First-principles data

Compound; Space group; Case; Theory; Remark; Result; measured
LaNiCuAl2(100); P4/nmm; film thickness 6.3 Å; rMS-RPBEl; -; average DOS within approximately ±0.2 eV of the Fermi level 0.813 states/eV per atom; -
TaNbW6(010); Imm2; film thickness 11.2 Å; HSE12s; -; average DOS within approximately ±0.2 eV of the Fermi level 0.467 states/eV per atom; -
Mg4In3(0001); P63/m; film thickness 13.2 Å; HSE; doubtful; average DOS within approximately ±0.2 eV of the Fermi level 0.273 states/eV per atom; -
AgCu6; Immm; (110) surface, 6.3 Å film; SG4; -; average DOS within approximately ±0.2 eV of the Fermi level 0.342 states/eV per atom; -
Ta3Nb8(001); C2/m; film thickness 12.4 Å; GGA-PBEsol; -; average DOS within approximately ±0.2 eV of the Fermi level 1.279 states/eV per atom; -
MgCuZn2Se4(100); I-42m; film thickness 5.6 Å; HSE; -; average DOS within approximately ±0.2 eV of the Fermi level 0.343 states/eV per atom; -
NbCoP(100); Pnma; film thickness 6.1 Å; r²SCAN; -; average DOS within approximately ±0.2 eV of the Fermi level 0.819 states/eV per atom; -
Mg5Rh4Pd(110); P4/mmm; film thickness 8.8 Å; MS1; doubtful; average DOS within approximately ±0.2 eV of the Fermi level 0.445 states/eV per atom; -
KMnSb; P4/nmm; -; SCAN+rVV10; not the ground state; "average DOS within approximately ±0.2 eV of the Fermi level 0.477 states/eV per atom; spin polarisation in the vicinity of the Fermi level -55.36 %; highest spin moment of any atom 4.168 Bohr magnetons"; ordered moment 4 μB (for Mn, give or take 0.1, at 11 K, by neutron diffraction, on a powder)
Hf6GaP2; P-62m; (10-10) surface, 6.2 Å film; HISS; -; average DOS within approximately ±0.2 eV of the Fermi level 0.882 states/eV per atom; -
CrAl; P4/nmm; (101) surface, 10.6 Å film; r²SCAN; -; average DOS within approximately ±0.2 eV of the Fermi level 0.578 states/eV per atom; -
Mg4Pd5Cu(110); P4/mmm; film thickness 8.9 Å; HSE12; doubtful; average DOS within approximately ±0.2 eV of the Fermi level 0.319 states/eV per atom; -
ZrTi4Co; P4/mmm; -; GGA-PBEsol; -; "average DOS within approximately ±0.2 eV of the Fermi level 1.029 states/eV per atom; spin polarisation in the vicinity of the Fermi level -0.50 %; G_Hill 47.95 GPa; Young's modulus E in the Hill approximation 127.6 GPa; elastic modulus C11 217.0 GPa; elastic modulus C12 76.25 GPa"; -
Zr5Mo; P4/mmm; -; v2-sregTM; -; average DOS within approximately ±0.2 eV of the Fermi level 1.585 states/eV per atom; -
RhPd5; P4/mmm; -; HSE; -; average DOS within approximately ±0.2 eV of the Fermi level 1.090 states/eV per atom; -
Ti6BP2; P-62m; (10-10) surface, 11.3 Å film; r²SCAN; -; average DOS within approximately ±0.2 eV of the Fermi level 0.970 states/eV per atom; -
PdCo2NiGe2; P3m1; (11-20) surface, 4.0 Å film; GGA-PBEsol; -; "average DOS within approximately ±0.2 eV of the Fermi level 0.984 states/eV per atom; spin polarisation in the vicinity of the Fermi level -46.65 %; highest spin moment of any atom 1.597 Bohr magnetons"; -
Mg3In2Ga; -; film with its surfaces parallel to the (010) planes, thickness ≈ 14 Å, indexed as {110} in the underlying tetragonal cell, Pb substituted for the outermost Ga; HISS; doubtful; average DOS within approximately ±0.2 eV of the Fermi level 0.387 states/eV per atom; -
SrIrNiZn; R3m; (11-20) surface, 6.3 Å film; r²SCAN; -; average DOS within approximately ±0.2 eV of the Fermi level 0.821 states/eV per atom; -
Ni3Bi2Te2; C2/m; (110) surface, 11.3 Å film; r²SCAN; -; average DOS within approximately ±0.2 eV of the Fermi level 0.514 states/eV per atom; -
SrMg2AuGa(100); I4mm; film thickness 4.4 Å; TM; -; average DOS within approximately ±0.2 eV of the Fermi level 0.669 states/eV per atom; -
BaCu8P4(100); P-1; film thickness 15.1 Å; DFT-LDA; -; average DOS within approximately ±0.2 eV of the Fermi level 0.334 states/eV per atom; -
L12 TiCo3; Pm-3m; (311) surface, 6.4 Å film; GGA-PBEsol; -; "average DOS within approximately ±0.2 eV of the Fermi level 1.205 states/eV per atom; spin polarisation in the vicinity of the Fermi level -52.52 %; highest spin moment of any atom 1.548 Bohr magnetons"; -
Ti4Al(100); Imma; film thickness 8.8 Å; GGA-PBEsol; -; average DOS within approximately ±0.2 eV of the Fermi level 1.596 states/eV per atom; -
Sc2NiAl4Si2; -; film with its surfaces parallel to the (001) planes, ~9 Å thick, indexed on the ordered crystal's axes, outermost Sc replaced by Hf; GGA-PBEsol; -; average DOS within approximately ±0.2 eV of the Fermi level 0.474 states/eV per atom; -
TiCo2Al2(11-20); R3m; film thickness 8.2 Å; BLYP; doubtful: the cells may differ in a second way, such as a distortion that only some of them made, so their differences needn't come from the stated change; "average DOS within approximately ±0.2 eV of the Fermi level 0.990 states/eV per atom; spin polarisation in the vicinity of the Fermi level -10.27 %; highest spin moment of any atom 0.868 Bohr magnetons"; -
Sr2AuIn3(010); Cm; film thickness 4.9 Å; r²SCAN; -; average DOS within approximately ±0.2 eV of the Fermi level 0.714 states/eV per atom; -
FeRhPd(110); P4/nmm; film thickness 3.8 Å; GGA-PBEsol; doubtful; average DOS within approximately ±0.2 eV of the Fermi level 1.514 states/eV per atom; -
Mg6RhAg2; P-3m1; -; GGA-PBEsol; -; "average DOS within approximately ±0.2 eV of the Fermi level 0.378 states/eV per atom; G_Hill 21.80 GPa; Young's modulus E in the Hill approximation 58.51 GPa; elastic modulus C11 121.8 GPa; elastic modulus C12 46.71 GPa; elastic modulus C13 24.54 GPa"; -
Sc4InSnC2(11-20); P-6m2; film thickness 6.6 Å; r2SCAN+SOC; doubtful; average DOS within approximately ±0.2 eV of the Fermi level 0.281 states/eV per atom; -
Co2TlSe2(101); I4/mmm; film thickness 3.6 Å; PBEsol+SOC; -; "average DOS within approximately ±0.2 eV of the Fermi level 0.917 states/eV per atom; highest atom-resolved orbital moment m_L in absolute value 0.053 Bohr magnetons"; -
TaGa2Al; I4/mmm; (100) surface, 7.6 Å film; HSE03; -; average DOS within approximately ±0.2 eV of the Fermi level 0.402 states/eV per atom; -